Computed values

Formula & Space group & Case & Method & Remark & Net moment [μB per atom] & observed \\
\hline
trigonal NaLiReI$_6$ & P312 & - & r2SCAN+rVV10 & not the ground state & 0.3 & - \\
cubic perovskite BaRuO$_3$ & Pm-3m & - & optB88-vdW & - & 0.3 & saturation moment per atom 0.16 μB (3C cubic perovskite) \\
HoAu2Si2 & I4/mmm & (100) surface, 8.5 Å film & DFT (PBEsol) & - & 0.7 & - \\
orthorhombic ErSeO$_3$Cl & Pnma & - & hybrid DFT (HSE06) & - & 0.5 & - \\
hexagonal VSe$_2$ & P-6m2 & - & r2SCAN+SOC & - & 0.3 & - \\
cubic HfIrCoAl(110) & F-43m & 8.7 Å slab & optB86b-vdW & - & 0.0 & - \\
tetragonal Cr$_2$As(001) & P4/nmm & 6.2 Å slab & DFT (r2SCAN) & - & 1.8 & - \\
MnAl$_4$ & - & thin (110)-oriented layer, approx. thickness: 9 Å, orientation: {210} (parent cubic basis), substitution: In for outermost Al & DFT (r2SCAN) & - & 0.5 & - \\
tetragonal Cu$_2$FeSnS$_4$(100) & I-42m & 8.1 Å slab & DFT (r2SCAN) & not the ground state & 0.6 & - \\
orthorhombic AgCoF$_4$(010) & Cmmm & 7.2 Å slab & r2SCAN+rVV10 & not the ground state & 0.7 & - \\
rhombohedral RhCo$_5$Ni(11-20) & R3m & 6.3 Å slab & N12 & - & 1.4 & - \\
tetragonal Ce$_4$TeSe$_3$F$_4$ & I4mm & - & DFT (PBEsol) & - & 0.3 & - \\